Computed values

crystal & symmetry & case & theory & remark & result & expt. \\
\hline
RhLaSiN & #129 & - & DFT-PBEsol & - & DOS within ~0.2 eV of EF 0.377 states/eV per atom; Voigt–Reuss–Hill shear modulus 76.94 GPa; E_VRH 199.1 GPa; C11 224.9 GPa; C12 117.6 GPa; C13 115.0 GPa & - \\
intermetallic Ta₂CoRu₅ & #139 & - & DFT (LDA) & - & cell volume per atom 13.7 Å³/atom & - \\
CaO2 & C2/c & - & evGW@r2SCAN & - & calculated electronic band gap 7.44 eV & - \\
CuGdOSe & #129 & +1.5% uniaxial deformation along [100] & DFT-PBEsol & - & maximum local spin moment 6.830 Bohr magnetons; energy relative to the unstrained structure 1.647 meV atom⁻¹; axial stress under uniaxial loading (tensile positive) 2.186 GPa & - \\
LiAgGa₂Te₄ (lithium silver gallium telluride) & #82 & - & DFT-PBEsol & - & harmonic average of the effective mass of holes over crystal directions 0.250 m₀; Voigt–Reuss–Hill shear modulus 15.17 GPa; E_VRH 40.15 GPa; C11 51.56 GPa; C12 30.06 GPa & - \\
Hg₃CdTe₄ (mercury cadmium telluride) & #215 & - & M11-L & - & calculated Eg (direct) 1.202 eV & - \\
Pt₄S₅Se₃ & #6 & - & DFT (LDA) & doubtful: it includes the strain energy of another functional's geometry & ΔHf -0.47 eV atom⁻¹ & - \\
Cd₂ZnC₃N₆ & #12 & - & DFT-HSE06 & - & calculated electronic band gap 3.53 eV & - \\
Ba₃FeBi₂O₉ (barium iron bismuth oxide) & #164 & +6.75% [112̄0]/[11̄00] shear strain & PET-OMat-S (machine-learned potential) & - & softest optical mode frequency at q = 0 (negative if unstable) 34.16 cm-1 & - \\
TiSnPtS6 & P3m1 & - & HSE06+D3(BJ) & - & cell volume per atom 19.2 Å³/atom & - \\
Ga₂V₄CN & #164 & - & SCAN+rVV10 & doubtful: the average over energy may be far from the value at the Fermi level itself, and can even change the other way & DOS within ~0.2 eV of EF 0.607 states/eV per atom & - \\
intermetallic MnRu₃Ga₂ & #164 & - & SevenNet-0 (machine-learned potential) & - & cell volume per atom 13.7 Å³/atom & - \\
Rb₂HgF₅ (rubidium mercury fluoride) & #123 & - & PET-MAD-S 1.6 (machine-learned potential) & - & B0 20 GPa & - \\
SnZn₂Ag₄GeS₈ & #1 & - & PET-OMat-S (machine-learned potential) & - & polycrystalline transverse sound velocity 2.009 km/s; Debye temperature from elastic constants 236.8 K & - \\
Ti₆P (titanium phosphide) & #162 & - & MS0 & - & ΔHf -0.24 eV atom⁻¹ & - \\
h-boron nitride & - & under an applied pressure of 4 GPa & r2SCAN+rVV10 & - & softest optical mode frequency at q = 0 (negative if unstable) 76.20 cm-1; lattice thermal conductivity at 300 K, averaged over x, y and z 321.5 W/m·K; κph(300 K) perpendicular to the c axis 471.5 W/m·K; average lattice thermal conductivity of the isotopically pure crystal at 300 K 394.9 W/m·K & BN (P63/mmc) at ambient pressure: thermal conductivity 420 W/(m K) (in the basal plane, 295 K, time-domain thermoreflectance); BN (α (hexagonal), P63/mmc) at ambient pressure: thermal conductivity 20 W/(m K) (ceramic) \\
FeAlGe & P4/nmm & +4.5% shear strain between [110] and [001] & DFT-HSE06 & - & DOS within ~0.2 eV of EF 0.305 states/eV per atom; energy relative to the unstrained structure 6.159 meV atom⁻¹; shear stress σs 3.139 GPa & - \\
In4N3Sb & Pm & - & M06-SX & - & calculated electronic band gap 0.00 eV & - \\
intermetallic ZrCo₃Al₂ & #123 & - & DFT-r2SCAN & - & cell volume per atom 12.8 Å³/atom & - \\
Y2BiO2 & I4/mmm & -1.2% biaxial strain in the (100) plane & DFT-r2SCAN & - & softest optical mode frequency at q = 0 (negative if unstable) 61.23 cm-1 & - \\
AgNaSn₂Cl₆ (silver sodium tin chloride) & #146 & - & SG4 & - & calculated Eg (direct) 3.420 eV & - \\
Cd2HgZnS4 & Amm2 & - & DFT-r2SCAN & - & harmonic average of the effective mass of holes over crystal directions 0.327 m₀ & - \\
Li₄AgNBr₂ & #166 & - & PBEsol+D3(BJ) & - & ΔHf -0.87 eV atom⁻¹ & - \\
WSi5C6 & P3m1 & - & vdW-DF3-opt1 & - & DOS within ~0.4 eV of EF 0.182 states/eV per atom & - \\
Au₂P₂Se₃S & #1 & - & rVV10 & without LO-TO splitting & highest phonon wavenumber at q = 0 (without LO–TO splitting) 447 cm-1 & - \\
Al₅GaN₅As & #8 & - & DFT-HSE06 & - & cell volume per atom 12.1 Å³/atom & - \\
intermetallic Ti₂MoSn & #63 & - & PET-OMat-S (machine-learned potential) & - & B0 134 GPa & - \\
Zn₄MgSe₃Te₂ & #8 & under biaxial strain of -2% in the (001) plane & DFT-r2SCAN & - & largest Zn–ligand distance in the first coordination shell 2.636 Å; εzz (z normal to the (001) plane) 1.984 % & - \\
WGeSi & #12 & - & DFT (LDA) & - & calculated electronic band gap 0.00 eV & - \\
Ca₄SiGe & #166 & - & LAK & doubtful: it includes the strain energy of another functional's geometry & ΔHf -0.53 eV atom⁻¹ & - \\
CdHgZn2Te4 & P-42m & - & DFT-r2SCAN & - & ΔHf -0.46 eV atom⁻¹ & - \\
RbLaO₂ (rubidium lanthanum oxide) & #160 & - & DFT-r2SCAN & doubtful & harmonic average of the effective mass of holes over crystal directions 2.879 m₀ & - \\